Calculated properties

Formula	Symmetry	Case	Theory	Remark	Result	experiment
PtNiGeSi	Pmn21	-1.5% uniaxial strain along [010]	GGA-PBEsol	-	DOS near E_F (about ±0.2 eV) 0.292 states/eV per atom; strain energy 1.079 meV/atom; uniaxial stress σ (positive in tension) -1.667 GPa	-
HfZrN2	P3m1	-	GGA-PBE	-	E_f -1.71 eV/atom	-
Li2PbTiO4	I-4m2, tetragonal	at 6 gigapascals	GLLB-SC	-	calculated energy band gap 0.98 eV	-
magnesium silicon nitride	P3m1, trigonal	-	GW (G0W0@PBE)	-	calculated E_g^dir 3.152 eV	MgSiN2 (Pna21): smallest direct gap 6.35 eV (film, optical transmittance)
RuNiGe2	P21/m, monoclinic	-2.4% isotropic strain within the (001) plane	DFT-LDA	-	mean atomic volume 13.4 Å^3/atom	-
Rb6Mn2O7	P21/c, monoclinic	-	PBE+U	-	E_f -1.72 eV/atom	-
Ga4Al2P5As	Pmm2	-	MACE-MPA-0+D3(BJ) (machine-learned potential)	-	mean atomic volume 20.6 Å^3/atom	-
W2MoSi6	C222	+1.6% uniaxial strain along [100]	GGA-PBE	-	distance from silicon to the furthest atom in its first coordination sphere 2.725 Å; mean transverse strain ε_trans -0.293 %	-
Mg2ZnHgSTe3	Pmm2, orthorhombic	ε_biax = +1% in the (001) plane, all other strains zero	DFT-LDA	-	electron effective mass 0.10 m_e	-
carbon	-	sheet, in-plane uniaxial ε = +0.75%, ⊥ shortest lattice translation	DFT-LDA	doubtful	work function φ 4.50 eV	-
NbMo3N4	P-6m2, hexagonal	ordered P-6m2 structure with 6% unlike-atom pairs	SCAN	-	DOS near E_F (about ±0.4 eV) 0.427 states/eV per atom	-
TaNbO4	Cmmm	-	MACE-MPA-0 (machine-learned potential)	-	Voigt–Reuss–Hill shear modulus 69.29 GPa; VRH Young's modulus 188.7 GPa	-
Mg6InSn	P4/mmm, tetragonal	-	SevenNet-0 (machine-learned potential)	without LO-TO splitting	maximum zone-center phonon frequency (no LO-TO splitting) 205 cm⁻¹	-
Li3TaSe2Te2	Cc	-	MACE-MPA-0 (machine-learned potential)	-	mean atomic volume 34.0 Å^3/atom	-
HfSiC2	P63mc, hexagonal	-	r2SCAN meta-GGA	doubtful: it includes the strain energy of another functional's geometry	E_f -0.17 eV/atom	-
GeSc2Se2Te2	-	sheet	rev-vdW-DF2	doubtful	work function φ 5.26 eV	-
LaYAl2O6	I-42m, tetragonal	under uniaxial strain of -0.8% in the [100] direction	GGA-PBEsol	-	electron effective mass 0.63 m_e	-
ScNbPS2	R3m, rhombohedral	-1% isotropic strain within the (0001) plane	optB88-vdW	-	mean atomic volume 19.4 Å^3/atom	-
9R lithium	R-3m, rhombohedral	+2% strain along the [0001] axis, no transverse cell relaxation	GGA-PBEsol	-	lowest optical-branch frequency at the BZ center (negative for an imaginary mode) 81.12 cm⁻¹	-
trigonal selenium	P3121, trigonal	under uniaxial strain of +2% in the [11-20] direction	HSE06@PBE	-	calculated energy band gap 1.56 eV	unstrained Se (gray, helical chains, P3121): band gap 1.84 eV
Cd5Be2S7	R3m	-	PET-OMat-S (machine-learned potential)	-	lowest optical-branch frequency at the BZ center (negative for an imaginary mode) 26.17 cm⁻¹	-
VHf2NbO8	Cmm2, orthorhombic	-	DFT-LDA	-	mean atomic volume 11.3 Å^3/atom	-
HfW2N3	P2/m, monoclinic	at 5 gigapascals	GGA-PBEsol	-	calculated energy band gap 0.00 eV	-
AlB7P8	P-6m2, hexagonal	at 6 gigapascals	PBE+D3(BJ)	-	mean atomic volume 14.1 Å^3/atom	-
Au2CuInSn4	Pmn21, orthorhombic	at 1.5 gigapascals	GGA-PBE	-	DOS near E_F (about ±0.4 eV) 0.385 states/eV per atom	-
B1 silver bromide	-	-	GFN1-xTB (tight binding)	-	Voigt–Reuss–Hill shear modulus 10.83 GPa; VRH Young's modulus 30.49 GPa; elastic stiffness c11 85.38 GPa; elastic stiffness c12 39.50 GPa; elastic stiffness c44 6.21 GPa	shear modulus 8.78 GPa (rock salt, single crystal, 300 K, Hill average of measured single-crystal constants, ultrasonic pulse), Young's modulus 24.7 GPa, C11 56 GPa (single crystal, 298 K), C12 33 GPa (single crystal, 293 K, ultrasonic), C44 7.2 GPa (single crystal, 293 K, ultrasonic)
Ti	Im-3m	-	DFT-LDA	-	mean atomic volume 15.8 Å^3/atom	volume 17.68 Å³/atom (298 K, diffraction)
barium antimonate	P-31m, trigonal	-	GGA-PBE	-	density 5.399 g cm⁻³; nearest-neighbor distance averaged over all atoms 2.104 Å; length of lattice vector a 5.387 Å; lattice parameter c 5.836 Å; mean distance d_avg of the 6 nearest atoms from the Ba site 2.731 Å	a = 5.304, c = 5.76 Å (294 K, diffraction)
GaBNP	P3m1, trigonal	-	PBE0@PBE	-	calculated energy band gap 1.91 eV	-
SnReS2Se2	P3m1, trigonal	-	MS2	-	DOS near E_F (about ±0.2 eV) 0.384 states/eV per atom; spin polarization around the Fermi energy 66.16 %; largest local spin magnetic moment μ_spin 0.859 μ_B	-
Ta3VO10	Pm, monoclinic	-	AM05	doubtful: it includes the strain energy of another functional's geometry	E_f -2.63 eV/atom	-
V2MoReS8	-	sheet, uniaxial strain of +4.5% in the sheet plane, transverse to the shortest primitive vector, no Poisson relaxation	GGA-PBE	-	DOS near E_F (about ±0.2 eV) 0.313 states/eV per atom; strain energy 18.72 meV/atom; in-plane uniaxial stress (+ tensile, − compressive) 4.688 N/m	-